Calculated properties

Crystal	Space group	System	Theory	Remark	Result	lab value
boron nitride	No. 187	N-site O (site 2 of 2), 1 in 18	rev-vdW-DF2	-	net spin moment of the cell 0.978 μB; largest spin moment on one atom 0.060 μB	-
Mg₄S₃Te	No. 156	S-site Cl (site 3 of 3), 16.7% Cl	PBEsol	-	lattice constant a 4.164 Å; lattice constant c 13.75 Å; mean distance from the doped site to its 4 nearest neighbours 2.768 Å; change in volume per atom 3.686 %	-
TiWO₅ (titanium tungsten oxide)	No. 31	(100) face, 9.4 Å film	PBEsol	-	ionization energy 6.5 eV	-
Ga₅PAs₂Sb₂ (11-20)	No. 160	6.2 Å film	LAK	doubtful: it includes the strain energy of another functional's geometry	surface energy 0.6 J/m2	-
gallium phosphide	No. 166	neutral interstitial H, 28-atom cell, Ga-rich	PBEsol	-	formation energy 1.3 eV	-
Na-Bi compound NaBi₃	No. 194	(0001) face, 11.2 Å film	PBEsol	-	surface energy 0.3 J/m2	-
Zr₇HfC₅N₃	No. 8	-	r²SCAN	-	formation energy -1.5 eV/atom	-
NbV3Se8	C2/m	-	PET-OMat-S (machine-learned potential)	-	formation energy -0.6 eV/atom	-
GeSi₂N₄	No. 9	N-site C (site 4 of 4), 1 in 16	r²SCAN	doubtful: it includes the strain energy of another functional's geometry	substitution energy 2.9 eV	-
GaAl₇Te₄Se₄	No. 160	-	PBE+D3(BJ)	-	formation energy -0.4 eV/atom	-
InGa3Al2N6	Pm	-	HSE06	-	calculated widest gap near the Fermi level 2.703 eV; calculated gap between filled and empty levels 2.703 eV	-
FeB4	Pnnm	(010) surface, 7.9 Å film	LDA	doubtful	surface energy 4.1 J/m2	-
hexagonal FeGe	P6/mmm	neutral Ge interstitial, 36-atom cell	r²SCAN	doubtful	net spin moment of the cell 38.3 μB	-
Al₂SSe	No. 187	-	LDA	-	elastic constant C33 36.98 GPa; elastic constant C44 8.09 GPa; highest zone-centre vibration of the computed cell 487.1 cm⁻¹	-
Pd	Fm-3m	(111) surface, 11.2 Å film	PBEsol	-	work function 5.4 eV	work function = 5.55 eV ((111) face)
Sc₂InN₃ (scandium indium nitride)	No. 164	(10-10) face, 8.4 Å film	RPBE	-	ionization energy 3.3 eV	-
Ni-Fe compound Ni₃Fe	No. 59	(100) face, 8.1 Å film	SevenNet-0 (machine-learned potential)	-	surface energy 1.7 J/m2	-
RuCoSi₂ (ruthenium cobalt silicide)	No. 4	(001) face, 9.1 Å film	PBE	doubtful: it includes the strain energy of another functional's geometry	surface energy 1.9 J/m2	-
GeSi3O8	C2	-	HSE06@PBE	-	calculated widest gap near the Fermi level 6.738 eV; calculated gap between filled and empty levels 6.738 eV	-
ZrHfSi₂O₈	No. 119	-	PBEsol	-	calculated widest gap near the Fermi level 4.779 eV; calculated gap between filled and empty levels 4.779 eV	-
VGeO₄ (010)	No. 65	12.9 Å film	PBEsol	-	density of states within about 0.2 eV of the Fermi level 0.386 states/eV per atom; spin polarisation near the Fermi level 92.78 %; largest spin moment on one atom 1.054 μB	-
Y₂OTe₂ (11-20)	No. 187	4.0 Å film	SevenNet-0 (machine-learned potential)	-	surface energy 0.5 J/m2	-
HfWO₄ (hafnium tungsten oxide)	No. 65	(010) face, 10.4 Å film	PBEsol	-	density of states within about 0.2 eV of the Fermi level 0.681 states/eV per atom	-
lanthanum yttrium oxide	No. 156	neutral antisite La on the Y sublattice, 30-atom cell, from the pure elements	PBE	doubtful: it includes the strain energy of another functional's geometry	formation energy 0.8 eV	-